Simulation summary

beta-UO3 (P2_1, monoclinic) / RPBE (remark: it relaxed far from the starting structure) / mean atomic volume 17.9 Å3/atom [measured: UO3 (Pm-3m): volume 18.06 Å³/atom (diffraction)]
BaCrO4 (Pnma) / HSE06+D3 / mean atomic volume 15.0 Å3/atom [measured: volume 15.38 Å³/atom (diffraction)]
Ba4Ge3S9Cl2 (P6_3, hexagonal) / vdW-DF2 / mean atomic volume 30.6 Å3/atom [measured: volume 27.96 Å³/atom (293 K, diffraction)]
Ba2BiInSe5 (Cmc21) / HSE06 / mean atomic volume 30.9 Å3/atom [measured: volume 30.29 Å³/atom (293 K, diffraction)]